First-principles data

Sc₂TaNbO₈ (space group C2) by DFT-PBE => hole mass (harmonic mean over directions) 2.333 m_e
β-CoAl by DFT-PBE => volume 12 Å³ per atom
CuAu-I-type Ga₂SbAs, biaxially strained by +1.6% in the (100) plane by DFT (r2SCAN) => energy relative to the unstrained cell 5.146 meV/atom, mean in-plane stress, positive in tension 2.013 GPa
corundum-type In₂O₃ (space group R3̄c), biaxially strained by +2% in the (0001) plane by DFT-PBEsol => volume 13 Å³ per atom [experimental value: unstrained In2O3 (R-3c): volume 12.61 Å³/atom (diffraction)]
FeCl₂, two-dimensional crystal by DFT (r2SCAN) => energy of formation -1.1 eV per atom
NiSnAs₂ (space group R3m), -2% axial strain in the [112̄0] direction by PET-OMAD-S (machine-learned potential) => volume 22 Å³ per atom
Ge₄SSe₂Te (space group Pm), biaxially strained by -1% in the (001) plane by rev-vdW-DF2 => hole mass (harmonic mean over directions) 0.470 m_e, energy relative to the unstrained cell 1.547 meV/atom, mean in-plane stress, positive in tension -0.951 GPa
ReWTe₃S, two-dimensional crystal by WC => density of states within about 0.2 eV of the Fermi level 0.345 states/eV per atom
Ta₃S₄ (space group C2/m), -2% axial strain in the [100] direction by PET-OMat-S (machine-learned potential) => volume 17 Å³ per atom
fcc Au, under an applied pressure of 16 GPa by PW91 => density of states within about 0.2 eV of the Fermi level 0.267 states/eV per atom, mean Fermi velocity 14.10 10⁵ m/s, Drude plasma energy (mean over directions) 9.257 eV, resistivity times mean free path, ρλ (mean over directions) 8.211 10⁻¹⁶ Ω m² [experimental value: Au (Fm-3m) at ambient pressure: plasma energy 9 eV (approximate, Drude plasma energy)]
SnWO₅ (space group I4mm) by DFT-PBEsol => calculated smallest direct gap 2.233 eV
Zr₂TiSnS₈ (space group C2/c) by DFT-PBE => energy of formation -1.1 eV per atom
m-ZrO₂, biaxially strained by +1.5% in the (001) plane by rigid-ion Morse (force field) => volume 12 Å³ per atom [experimental value: unstrained ZrO2 (P21/c): volume 11.70 Å³/atom (diffraction)]
ScAl₃N₄ (space group C2/m) by DFT-PBEsol => mean electron mass 0.73 electron masses
Ni₂MnSi (space group Fm3̄m) by DFT (r2SCAN) => bulk modulus 193 GPa
Ba₃HfO₅ (space group I4/mcm) by DFT (LDA) => mean electron mass 1.07 electron masses